formula, space group, system, theory, remark, result, measured
Fe2AsI, -, 2D sheet, PBEsol, -, density of states within about 0.4 eV of the Fermi level 0.695 states/eV per atom; spin polarisation near the Fermi level -13.13 %; largest spin moment on one atom 2.541 μB, -
VNb, No. 65, "(010) surface, 4.6 Å slab", SevenNet-l3i5 (machine-learned potential), -, surface energy 1.70 J/m², -
CdSn2SeTe2, No. 11, "(010) surface, 8.8 Å slab", PBE, -, surface energy 0.12 J/m², -
zinc-blende CdSe, F-43m, "(110) surface, 6.5 Å film", HSE06@PBE, -, theoretical smallest direct gap 2.293 eV, "bulk CdSe (sphalerite, F-43m): band gap 1.7 eV (300 K, direct)"
Mo4S2Se5Te, No. 156, -, LDA, doubtful: it includes the strain energy of another functional's geometry, formation energy -0.74 eV per atom, -
TiMoN2, P-6m2, -, LDA, -, formation energy -1.47 eV per atom, -
CdFeCs2C6N6, No. 225, "neutral cesium-site vacancy (VCs), calculated in a cell of 32 atoms", PBE, -, mean outward shift of the defect site's first shell of neighbours 0.042 Å; largest shift of a host atom 0.105 Å, -
Ti2CN, No. 166, "(11-20) surface, 4.5 Å slab", WC, -, work function 3.60 eV, -
ZnSe, No. 129, "2D sheet, thickness of 4 layers", PBE+D3, -, electron affinity 3.93 eV, ZnSe (F-43m): electron affinity 4.09 eV (300 K)
BaCa2S3, P-3m1, -, PET-OMat-S (machine-learned potential), -, formation energy -2.09 eV per atom, -
SnTl2Cl6, No. 225, -, PET-OMAD-S (machine-learned potential), -, formation energy -1.04 eV per atom, -
InSbSe2Te, -, "tin replacing antimony (SnSb) in a sheet, doped with 25% tin", HSEsol, doubtful, work function 5.46 eV, -
ZnPdTi2, No. 99, "indium replacing zinc (InZn), site fraction 1/8", PBE, -, density of states within about 0.4 eV of the Fermi level 0.691 states/eV per atom, -
WP2, Cmc21, "(010) surface, 22.3 Å film", r²SCAN, -, theoretical band gap 0.00 eV, "bulk WP2 (Cmc21): band gap 0 eV (a metal, no gap)"
Al2ZnMgSc2O8, No. 44, -, LDA, -, formation energy -3.31 eV per atom, -
W2GeSi3, No. 65, "neutral hydrogen interstitial (H_i), 24-atom cell, μ_i = μ_i(pure element)", PW91, doubtful: it includes the strain energy of another functional's geometry, formation energy 1.48 eV, -